First-principles data

- BiLi2O6Ta (R3, #146), ε_biax = +1.5% in the (0001) plane, all other strains zero: DFT-PBEsol (remark: without LO-TO splitting) highest phonon wavenumber at q = 0 (without LO–TO splitting) 754 cm^-1
- AlMnNiW (F-43m, #216), [001]–[110] shear strain: +4.5%: DFT-r2SCAN (remark: without LO-TO splitting) highest phonon wavenumber at q = 0 (without LO–TO splitting) 361 cm^-1
- orthorhombic ZnGeN2 (Pna21), +2.25% biaxial strain in the (001) plane: DFT-PBEsol (remark: without LO-TO splitting) highest phonon wavenumber at q = 0 (without LO–TO splitting) 741 cm^-1 [experiment: unstrained ZnGeN2 (Pna21): highest zone-centre phonon 785.9 cm⁻¹ (single crystal, polarized micro-Raman)]
- β-V2O5 (P21/m), -1.2% biaxial strain in the (001) plane: rVV10 (remark: without LO-TO splitting) highest phonon wavenumber at q = 0 (without LO–TO splitting) 1048 cm^-1 [experiment: unstrained V2O5 (P21/m): highest zone-centre phonon 1017 cm⁻¹ (powder, Raman spectroscopy)]
- H (I4/mmm): rVV10 (remark: without LO-TO splitting) highest phonon wavenumber at q = 0 (without LO–TO splitting) 4384 cm^-1 [experiment: H2 (P63/mmc): highest zone-centre phonon 4150 cm⁻¹ (coherent Raman spectroscopy of the Q1(0) vibron)]
- FeHfInIr (F-43m, #216), +1.2% biaxial strain parallel to (110): DFT-r2SCAN (remark: without LO-TO splitting) highest phonon wavenumber at q = 0 (without LO–TO splitting) 221 cm^-1
- B2Co2La (I4/mmm, #139), ε_biax = -3% in the (001) plane, all other strains zero: DFT-r2SCAN (remark: without LO-TO splitting) highest phonon wavenumber at q = 0 (without LO–TO splitting) 652 cm^-1
- SeTe2Zn3 (P63mc, #186): DFT-r2SCAN (remark: without LO-TO splitting) highest phonon wavenumber at q = 0 (without LO–TO splitting) 230 cm^-1
- AlAs3Ga3N (Pmm2, #25): DFT-PBEsol (remark: without LO-TO splitting) highest phonon wavenumber at q = 0 (without LO–TO splitting) 434 cm^-1
- CGe2Si4Sn (Pm, #6), +2% biaxial strain parallel to (001): PET-OMAD-S (machine-learned potential) (remark: without LO-TO splitting) highest phonon wavenumber at q = 0 (without LO–TO splitting) 721 cm^-1
- PbSi3Ge4 (R3m): PET-OMAD-S (machine-learned potential) (remark: without LO-TO splitting) highest phonon wavenumber at q = 0 (without LO–TO splitting) 382 cm^-1
- CuNiTe (P4/nmm, #129): DFT-HSE06 (remark: without LO-TO splitting) highest phonon wavenumber at q = 0 (without LO–TO splitting) 207 cm^-1